{"formula": "ZrCo2Al", "sg": "Fm-3m", "case": "Hf substituting for Zr, 1 in 8", "xc": "PBEsol", "density of states within about 0.4 eV of the Fermi level [states/eV per atom]": 0.597, "spin polarisation near the Fermi level [%]": 31.17, "net spin moment of the cell [μB]": 7.734, "largest spin moment on one atom [μB]": 0.559}
{"formula": "intermetallic TiIrAu(100)", "sg": "No. 12", "case": "4.4 Å film", "xc": "GAM", "remark": "doubtful", "density of states within about 0.2 eV of the Fermi level [states/eV per atom]": 0.659}
{"formula": "intermetallic CePd2In", "sg": "No. 194", "xc": "r2SCAN", "largest spin moment on one atom [μB]": 0.776, "experiment": "ordered moment 0.11 μB (for Ce, In NMR and NQR in the antiferromagnetic state)"}
{"formula": "KLi2AsBr6", "sg": "R-3", "xc": "PET-OMat-S+D3(BJ) (machine-learned potential)", "volume [Å³/atom]": 29.6}
{"formula": "lanthanum nickel oxide La2NiO4", "sg": "No. 64", "case": "substitutional P impurity at the O site (next to 2 Ni), 6.25% P", "xc": "HSE06", "density of states within about 0.4 eV of the Fermi level [states/eV per atom]": 0.001, "net spin moment of the cell [μB]": 5, "largest spin moment on one atom [μB]": 1.717}
{"formula": "calcium yttrium selenide Ca6YSe8", "sg": "No. 139", "case": "substitutional Hf impurity at the Ca site, 1 in 12", "xc": "r2SCAN+SOC", "remark": "doubtful: it includes the strain energy of another functional's geometry", "substitution energy [eV]": -0.96}
{"formula": "Ti8MoSi3C3", "sg": "No. 1", "case": "close pair", "xc": "optPBE-vdW", "density of states within about 0.4 eV of the Fermi level [states/eV per atom]": 0.569}
{"formula": "Hf3ZrC4", "sg": "P4/mmm", "case": "(110) surface, 6.9 Å film", "xc": "HISS", "computed band gap [eV]": 0.00}
{"formula": "Sr3Mg2Al4", "sg": "C2/m", "case": "(010) surface, 9.6 Å film", "xc": "HSE06", "density of states within about 0.2 eV of the Fermi level [states/eV per atom]": 0.425}
{"formula": "ThCoSb", "sg": "F-43m", "case": "neutral Th vacancy, 48-atom cell", "xc": "r2SCAN", "net spin moment of the cell [μB]": 4, "largest spin moment on one atom [μB]": 1.290}
{"formula": "ordered CdHf0.5Ti0.5O3", "sg": "No. 146", "xc": "PBEsol+DMFT", "largest lasting moment of a d shell in the paramagnet [μB]": 0.000, "largest instantaneous moment of a d shell [μB]": 1.165}
{"formula": "Rb2VAs2", "sg": "Ibam", "case": "Cr substituting for V, 1 in 6", "xc": "r2SCAN", "lattice constant a [Å]": 7.493, "lattice constant b [Å]": 13.89, "lattice constant c [Å]": 6.296, "mean distance from the doped site to its 4 nearest neighbours [Å]": 2.430, "change in volume per atom [%]": -0.229}
{"formula": "magnesium scandium platinum silicide MgScPt4Si2", "sg": "No. 38", "case": "substitutional Cu impurity at the Pt site (site 2 of 2), 1 in 12", "xc": "PBEsol", "density of states within about 0.4 eV of the Fermi level [states/eV per atom]": 0.300}
{"formula": "fluorite-type PtSn2", "case": "substitutional Nb impurity at the Sn site, 1 in 16", "xc": "r2SCAN", "density of states within about 0.4 eV of the Fermi level [states/eV per atom]": 0.358}
{"formula": "V3Fe4Ga", "sg": "Pmmm", "xc": "LDA", "remark": "doubtful: the run may have ended in a false, metastable or unconverged electronic or spin state", "density of states within about 0.4 eV of the Fermi level [states/eV per atom]": 1.632, "largest spin moment on one atom [μB]": 0.000}
{"formula": "intermetallic TaIr2Cu", "sg": "No. 139", "case": "neutral antisite Ta on the Cu sublattice, 32-atom cell", "xc": "r2SCAN", "mean outward shift of the defect site's first shell of neighbours [Å]": 0.032, "largest shift of a host atom [Å]": 0.162}